Computed values

tetragonal ordered LaYO2I1.5Br0.5 in I4mm, #107; r2SCAN+D3(BJ); volume 24.4 Å³ per atom
tetragonal WNb3Ta4 in P4/mmm, #123, uniaxially strained by +1.6% along [100]; PET-MAD-S 1.6 (machine-learned potential); volume 17.9 Å³ per atom
cubic Au7Nb in Fm-3m, #225; DFT-HSE06; volume 17.6 Å³ per atom
monoclinic NbBiCa2O6 in C2/m, #12; WC; volume 13.9 Å³ per atom
tetragonal PtBaK2O4 in I-4m2, #119; MACE-MPA-0 (machine-learned potential); volume 18.4 Å³ per atom
rhombohedral NiTi3S6 in R-3, #148, uniaxially strained by +1.5% along [1-100]; GFN1-xTB (tight binding) (remark: doubtful: it relaxed to a cell whose proportions differ from the given one's by over 8%); volume 17.2 Å³ per atom [observed: unstrained NiTi3S6 (R-3): volume = 16.95 Å³/atom (diffraction)]
monoclinic Bi2SrO4 in C2/m, #12, -2% isotropic strain within the (100) plane; HSE06+D3; volume 18.3 Å³ per atom
tetragonal ordered Mn2FeGe0.5Si0.5 in P-4m2, #115, -3.6% isotropic strain within the (001) plane; DFT-PBEsol (remark: doubtful); volume 10.6 Å³ per atom
trigonal HfZnF6 in P-31c, #163; OFR2; volume 13.3 Å³ per atom
tetragonal CrNa3O8 in I-42m, #121; SevenNet-0+D3(BJ) (machine-learned potential); volume 11.6 Å³ per atom
hexagonal AlZn2Y in P63/mmc, #194; MS-PBEl; volume 19.0 Å³ per atom
orthorhombic SnSSe in Pccm, #49; PET-OMat-S+D3(BJ) (machine-learned potential); volume 30.2 Å³ per atom
HfZr2Pt2NiAl3 in Ima2; SevenNet-l3i5 (machine-learned potential); volume 17.3 Å³ per atom
monoclinic ordered Mg4PdAg2Sn0.5Si0.5 in C2/m, #12, pressure: 3 GPa; PET-MAD-S 1.6 (machine-learned potential); volume 17.1 Å³ per atom
monoclinic SnIrTe4 in C2, #5; DFT-PBEsol; volume 26.7 Å³ per atom
L10 CoPt in P4/mmm, #123; DFT-PBEsol (remark: not the ground state); volume 12.8 Å³ per atom [observed: volume = 13.34 Å³/atom (diffraction)]
monoclinic Cd3SbCl3 in Pm, #6; vdW-DF3-opt2; volume 32.3 Å³ per atom
Pt2NiAl3 in Fmmm; DFT-PBEsol; volume 16.4 Å³ per atom
monoclinic Zn2Pb3S2Te3 in Cm, #8; PET-OMAD-S (machine-learned potential); volume 29.7 Å³ per atom
tetragonal GaMnGe in P4/nmm, #129; DFT-PBEsol; volume 14.4 Å³ per atom
monoclinic ordered In0.5Ga0.5P0.75Sb0.25 in Cm, #8, +3% isotropic strain within the (010) plane; DFT-r2SCAN; volume 26.1 Å³ per atom
orthorhombic Hf3Pb2SrO9 in Cmmm, #65; DFT-PBEsol; volume 13.9 Å³ per atom
tetragonal Al2NiFe in P4/mmm, #123; SevenNet-0 (machine-learned potential); volume 11.9 Å³ per atom
tetragonal AlCoRhMn in P-42m, #111; MACE-MPA-0 (machine-learned potential); volume 12.9 Å³ per atom